DFT results

The neutral Sb vacancy in CuAu-I-type GaAs0.5Sb0.5 (pure-element reservoirs, 32-atom supercell) was studied in r²SCAN, where its E_f equals 2.7 eV.
Within MACE-MPA-0 (machine-learned potential), a (110) slab of B2 CeTe (10.6-Å-thick slab) is found to have a surface formation energy of 0.6 J m-2.
Within PBEsol, epsilon-Ti2N is found to have a lattice parameter a of 4.904 Å, a c of 3.003 Å, a ρ_calc of 5.047 g/cm³, a mean distance to the closest neighbouring atom of 2.059 Å and a minimum nearest-neighbour distance of 2.059 Å. Experimentally, it has a = 4.945, c = 3.034 Å (database) and a density of 4.91 g/cm³ (X-ray density).
Within PBEsol, B substituting for Si (site 2 of 3) in TiSiC2 (P3m1) (1 in 9) is found to have a lattice parameter a of 3.165 Å, a c of 15.74 Å, an average distance from the dopant site to its 4 nearest neighbors of 1.770 Å and an atomic volume change ΔΩ/Ω0 of -1.763 %.
The (11-20) surface of InGaN2 (R3m) (5.1 Å film) was studied in HSE06@PBE, where its electron affinity equals 4.5 eV.
Within PBE+D3, the neutral Sb vacancy (site 1 of 3) in monoclinic ordered InAs0.4Sb0.6 (Cm) (30 atoms/cell) (remark: doubtful) is found to have a total magnetic moment per cell of 0.010 Bohr magnetons and a maximum site-projected spin moment of 0.001 Bohr magnetons.
Within r²SCAN, a (11-20) slab of rhombohedral AlScO3 (R3c) (7.6-Å-thick slab) is found to have a VBM depth below vacuum of 6.8 eV.
Within r²SCAN, cubic ordered CaSe0.25S0.75 (Pm-3m) is found to have a mean atomic volume of 24 Å³/atom.
Within rev-vdW-DF2, a sheet of orthorhombic CrSBr (Pmmn) (number of layers: 2) is found to have an electron affinity of 5.5 eV.
Within PBEsol, monoclinic ordered Sn0.2Si0.3Ge0.5 (Cm) is found to have an average DOS within approximately ±0.4 eV of the Fermi level of 0.100 states/eV per atom.
Within PBEsol, a sheet of Sc3SbTe6 is found to have an electron affinity of 4.9 eV.
Substitutional Mg on the Li site (9-fold site) in hexagonal Li3Sb (P63/mmc) (16.7% Mg doping) was studied in PBE, where its calculated width of the largest electronic gap close to EF equals 0.293 eV and its calculated highest occupied to lowest unoccupied eigenvalue gap equals 0.000 eV. Experimentally, Li3Sb (hexagonal, P63/mmc) has a band gap of 1.0 eV (n-type).